First-principles data

Cu2Ga2Se3Te in C2, In substituting for Ga, 1 in 8
functional: r²SCAN
calculated largest gap near E_F: 0.506 eV
calculated HOMO-LUMO gap: 0.506 eV

monoclinic ordered In0.4Ga0.6P0.8As0.2 in Cm, neutral missing phosphorus atom (next to 2 Ga and 2 In), 30-atom supercell
functional: HSE06
calculated largest gap near E_F: 1.009 eV
calculated HOMO-LUMO gap: 0.000 eV

monoclinic Pb4SnS5 in C2/m, neutral sulfur self-interstitial, 30-atom supercell
functional: rVV10
calculated largest gap near E_F: 0.255 eV
calculated HOMO-LUMO gap: 0.255 eV
expt.: undoped Pb0.8Sn0.2S (alloy, Pnma): band gap = 1.22 eV (295 K, diffuse reflectance)

KMgAgSe2 in Cmme, neutral Ag-on-Mg antisite, 30-atom cell
functional: HSE06
calculated largest gap near E_F: 2.507 eV
calculated HOMO-LUMO gap: 0.000 eV

MgCd2SeTe2 in Imm2, In substituting for Cd (next to 2 Se and 2 Te), 1 in 10
functional: HSE06
calculated largest gap near E_F: 1.341 eV
calculated HOMO-LUMO gap: 0.000 eV

Y2ScN3 in P-3m1, In substituting for Y, 1 in 18
functional: HSE06
calculated largest gap near E_F: 1.138 eV
calculated HOMO-LUMO gap: 1.138 eV

scheelite ScVO4, lutetium dopant on a vanadium site, 1 out of 8
functional: r²SCAN
calculated largest gap near E_F: 2.145 eV
calculated HOMO-LUMO gap: 0.000 eV
expt.: undoped ScVO4 (I41/amd): optical gap = 3.49 eV (77 K, lowest band of the luminescence excitation spectrum)

MgCu2P2O8 in P1, Sb substituting for P (site 2 of 2), 1 in 8
functional: PBEsol
calculated largest gap near E_F: 1.569 eV
calculated HOMO-LUMO gap: 0.372 eV